Computed values

PBE run on HfZrCN (P4/mmm), Pb substituting for Hf, 1 in 8 finished: lattice constant a = 3.301 Å, lattice constant c = 4.657 Å, mean distance from the doped site to its 6 nearest neighbours = 2.486 Å, change in volume per atom = 2.815 %
PBE run on Mg₂Cd₄PtPd (#25) finished: lattice constant a = 3.142 Å, lattice constant b = 4.692 Å, lattice constant c = 10.25 Å, density = 8.791 g/cm³, mean distance to the nearest neighbour = 2.862 Å, mean distance from Mg to its 12 nearest neighbours = 2.985 Å
r2SCAN run on Si5C (P-6m2), Ga substituting for Si (site 3 of 5), 1 in 30 finished: lattice constant a = 3.564 Å, lattice constant c = 18.19 Å, mean distance from the doped site to its 4 nearest neighbours = 2.313 Å, change in volume per atom = -0.003 %
PBE run on MoW₂ (#164) finished: lattice constant a = 4.495 Å, lattice constant c = 2.752 Å
PBE+D3(BJ) run on Td-IrTaTe₄ finished: lattice constant a = 3.764 Å, lattice constant b = 12.45 Å, lattice constant c = 12.94 Å, density = 9.684 g/cm³, mean distance to the nearest neighbour = 2.700 Å, mean spacing of the layers = 6.468 Å; vs expt.: a = 3.8 Å (orthorhombic, X-ray diffraction, on the paper's own axes)
PBEsol run on Nb2WMoO8 (Pmmm), As substituting for O (next to 1 Nb and 2 W), 4.17% As finished: lattice constant a = 2.846 Å, lattice constant b = 6.912 Å, lattice constant c = 7.125 Å, mean distance from the doped site to its 3 nearest neighbours = 2.369 Å, change in volume per atom = 3.358 %
PBEsol run on Ga₂In₄TeSe₅, nanosheet finished: lattice constant a = 3.953 Å, lattice constant b = 10.45 Å, mean distance to the nearest neighbour = 2.580 Å, height between the outermost atoms = 5.433 Å, mean distance from In to its 4 nearest neighbours = 2.672 Å
LDA run on Al₃P₂As (#44), Ga on the Al site (GaAl) (next to 1 As and 3 P), site fraction 1/15 finished: lattice constant a = 3.893 Å, lattice constant b = 11.68 Å, lattice constant c = 5.506 Å, mean distance from the doped site to its 4 nearest neighbours = 2.374 Å, change in volume per atom = -0.138 %
PBE run on LuLa₃O₆ (#8) finished: lattice constant a = 13.68 Å, lattice constant b = 3.938 Å, lattice constant c = 6.552 Å, density = 7.225 g/cm³, mean distance to the nearest neighbour = 2.301 Å, β of the conventional cell = 116.4 °
PBE run on Co2NiAl (I4/mmm) finished: lattice constant a = 3.541 Å, lattice constant c = 7.293 Å
PBE run on VNbN₂ (#156) finished: lattice constant a = 3.106 Å, lattice constant c = 5.720 Å, density = 5.972 g/cm³, mean distance to the nearest neighbour = 1.908 Å, shortest distance between two atoms = 1.839 Å
PBE run on AlIn₃Sb₃As (#47), Cd on the In site (CdIn) (site 2 of 2), 5.56% Cd-doped finished: lattice constant a = 4.037 Å, lattice constant b = 5.885 Å, lattice constant c = 8.919 Å, mean distance from the doped site to its 6 nearest neighbours = 3.083 Å, change in volume per atom = -0.122 %
PBE+D3(BJ) run on MoWS₃Te (#156) finished: lattice constant a = 3.228 Å, lattice constant c = 12.51 Å
PBE run on OsV₆Ge (#200), Sb on the Ge site (Sb_{Ge}), site fraction 1/4 finished: lattice constant a = 4.796 Å, mean distance from the doped site to its 12 nearest neighbours = 2.747 Å, change in volume per atom = 1.417 %
PBEsol run on SnGeSi (P3m1) finished: lattice constant a = 4.172 Å, lattice constant c = 10.20 Å
PBEsol run on PbLi₂GeSe₄ (#82), Sn on the Pb site (SnPb), site fraction 1/4 finished: lattice constant a = 6.013 Å, lattice constant c = 12.06 Å, mean distance from the doped site to its 4 nearest neighbours = 2.871 Å, change in volume per atom = -0.279 %